First-principles data

We ran rev-vdW-DF2 on rutile hafnia and found that its atomic volume is 12.3 A^3/atom. Experiment gives HfO2 (P21/c) a volume of 11.53 Å³/atom (diffraction).
When orthorhombic AgNiPdSn (Amm2) is calculated with PET-OMat-S (machine-learned potential), the bulk modulus B_0 is 121 GPa.
When hexagonal Mn6IrPd (P-6m2) (+1.6% uniaxial deformation along [0001]) is calculated with PET-OMAD-S (machine-learned potential), the atomic volume is 11.4 A^3/atom.
When trigonal TaW2Mo2C5 (P3m1) (+1.5% shear, axes [1-100] and [0001]) is calculated with r²SCAN, the DOS near E_F (about ±0.2 eV) is 0.267 states/eV per atom.
We ran PBE on tetragonal Fe5Co4Ni (P4/mmm) and found that its DOS near E_F (about ±0.2 eV) is 0.847 states/eV per atom, its spin polarization around the Fermi energy is -67.70 % and its largest atomic spin magnetic moment is 2.733 μB.
We ran PET-OMAD-S (machine-learned potential) on MgCdS2 (P3m1) and found that its atomic volume is 23.6 A^3/atom.
We ran PBEsol on orthorhombic vanadium(V) oxide (Pbam) (under 10 GPa) and found that its a-axis length is 6.095 Å, its b lattice parameter is 7.124 Å, its c lattice constant is 3.319 Å, its volumetric mass density is 4.191 g/cc and its average distance from each atom to its closest neighbor is 1.708 Å. Experimentally, V2O5 (orthorhombic, Pmmn) at ambient pressure has a density of 3.352 g/cm³ (298 K).
We ran SevenNet-0 (machine-learned potential) on tetragonal SrPbGe2O6 (P4/mmm) (remark: without LO-TO splitting) and found that its highest optical phonon frequency at Γ is 664 cm^-1.
When orthorhombic TaTiN2 (Imm2) is calculated with r²SCAN, the DOS near E_F (about ±0.2 eV) is 0.622 states/eV per atom.
When α-Si3N4 (P31c) is calculated with PBEsol, the atomic volume is 10.6 A^3/atom. Experiment gives Si3N4 (P31c) a volume of 10.49 Å³/atom (diffraction).
When tetragonal hafnium orthosilicate (I4_1md) is calculated with PBEsol+U, the directionally averaged hole effective mass (harmonic mean) is 1.758 m₀.
We ran GW (G₀W₀@PBEsol) on InGa3Te4 (P3m1) (remark: doubtful: the step to a band edge, which was taken from another method's bands, may not hold here) and found that its theoretical smallest direct gap is 0.816 eV.
We ran PET-OMat-S (machine-learned potential) on tetragonal Ti2WAl9 (P4/mmm) and found that its Hill-averaged shear modulus G_H is 50.48 GPa, its Young's modulus (Voigt–Reuss–Hill average) is 131.1 GPa, its stiffness matrix element C11 is 143.8 GPa, its stiffness matrix element C12 is 93.50 GPa, its stiffness matrix element C13 is 86.06 GPa and its stiffness matrix element C33 is 157.9 GPa.
When hexagonal WPBr (P-6m2) is calculated with PBE+D3(BJ), the DOS near E_F (about ±0.2 eV) is 0.833 states/eV per atom.
When monoclinic SnSi7 (Pm) (biaxial ε_∥ = -1.5%, (001) plane) is calculated with PET-MAD-S 1.6 (machine-learned potential), the strain energy is 4.180 meV/atom and the mean in-plane stress σ_∥ (positive = tensile) is -2.089 GPa.
When orthorhombic Pb3HfNb2O9 (Cmmm) (biaxial ε_∥ = -3%, (001) plane) is calculated with PBEsol, the atomic volume is 12.9 A^3/atom.